Simulation summary

crystal, space group, case, theory, remark, result, measured
SbNiF₆, "R3̄, #148", at a pressure of 6 GPa, PBEsol+DMFT, -, largest lasting moment of a d shell in the paramagnet 1.900 μB; largest instantaneous moment of a d shell 1.931 μB, -
C2H4O2SSe, Pc, "-3% uniaxial strain along [010], other dimensions held", HSE06+D3, -, electron effective mass 1.09 m_e, -
V-Ir-Zn compound VIr₂Zn, "P4/mmm, #123", -, PBEsol+DMFT, -, largest lasting moment of a d shell in the paramagnet 0.260 μB; largest instantaneous moment of a d shell 1.800 μB; mass enhancement of the quasiparticles 1.179, -
GeSeTe, -, "sheet, -1% biaxial strain in its plane", vdW-DF-cx, -, lowest optical phonon at the zone centre (negative if imaginary) 83.51 cm⁻¹, -
AsS, "Fm3̄m, #225", at a pressure of 4.5 GPa, rev-vdW-DF2, -, volume 18.2 Å³/atom, "AsS (P21/c) at ambient pressure: volume 24.98 Å³/atom (293 K, diffraction)"
NbTiMoS6, P3m1, -2% biaxial strain in the (0001) plane, rVV10, -, volume 18.7 Å³/atom, -
ordered Mg₀.₂Hg₀.₄Zn₀.₄Te, "C222, #21", -, LAK, doubtful: it includes the strain energy of another functional's geometry, energy relative to the I-4m2 order -0.105 meV/atom, -
ordered Hf₁.₅Ti₀.₅TaN₃, "P3m1, #156", -, SOGGA, -, formation energy -1.69 eV/atom, -
ordered Mg₀.₅Cd₀.₂₅Zn₀.₂₅O, "Pm, #6", -, PBEsol, -, formation energy -1.96 eV/atom, -
magnesium lanthanum tantalum oxide (Mg₂LaTaO₆), "C2/m, #12", -, r²SCAN, doubtful, hole mass (harmonic mean over directions) 1.670 m_e, -
Cd2CuC10N4O8H14Cl4, P-1, -, PBEsol, -, shear modulus (Hill average) 7.78 GPa; Young's modulus (Hill average) 20.41 GPa; largest spin moment on one atom 0.614 μB; Poisson's ratio (Hill average) 0.312; longitudinal speed of sound in a polycrystal 3.475 km/s; transverse speed of sound in a polycrystal 1.818 km/s, -
C₄H₆N₄O₃Se₂, "P1̄, #2", at a pressure of 2 GPa, r2SCAN+D3(BJ), -, volume 10.1 Å³/atom, -
silver cadmium chloride (Ag₂CdCl₄), "C2/m, #12", -, PBEsol, -, density 4.721 g/cm³; mean distance to the nearest neighbour 2.490 Å; lattice constant a 12.08 Å; lattice constant b 3.982 Å; lattice constant c 7.110 Å; β of the conventional cell 104.8 °, -
Ti-W-Al compound Ti₂WAl₂, "C2/m, #12", at a pressure of 15 GPa, r²SCAN, -, lattice constant a 12.59 Å; lattice constant b 4.334 Å; lattice constant c 2.732 Å; density 7.586 g/cm³; mean distance to the nearest neighbour 2.586 Å; shortest distance from Ti to its first shell of neighbours 2.619 Å, -
ordered Hf₀.₅Zr₀.₅Cr₂, "P3̄m1, #164", -, HISS, -, volume 14.5 Å³/atom, -
NaGaSbH, "P6₃mc, #186", -, SCAN, doubtful: it includes the strain energy of another functional's geometry, formation energy -0.28 eV/atom, -
cobalt iridium silicide (Co₃Ir₂Si₅), "C2/m, #12", -0.8% [100] uniaxial strain, r²SCAN, -, lattice constant a 12.94 Å; lattice constant b 3.626 Å; lattice constant c 5.339 Å; density 9.797 g/cm³; mean distance to the nearest neighbour 2.316 Å; shortest distance from Ir to its first shell of neighbours 2.369 Å, -
HfVS4, C2/m, -, LAK, doubtful: it includes the strain energy of another functional's geometry, formation energy -1.37 eV/atom, -
SrCaO2, P-3m1, -, HSE06, -, computed band gap 4.62 eV, -
scandium cobalt fluoride (ScCoF₆), "R3̄, #148", lattice parameters set to TlCoF₆ values, BEEF-vdW, -, magnetic moment 0.50 μB/atom, -
Ta-Ti compound Ta₃Ti₄, "I4/mmm, #139", -, r²SCAN, doubtful: it relaxed to a cell whose proportions differ from the given one's by over 8%, volume 17.5 Å³/atom, -
magnesium aluminum selenide (Mg₂Al₂Se₅), "P3̄m1, #164", +4.5% shear deformation between [11̄00] and [0001], LDA, -, computed band gap 1.09 eV, -
BaCa3Mg4P4H4, I4mm, -, vdW-DF2, doubtful: it includes the strain energy of another functional's geometry, formation energy -0.93 eV/atom, -
titanium aluminum tin carbide (Ti₄AlSnC₂), "P6̄m2, #187", -, rVV10, -, volume 14.7 Å³/atom, -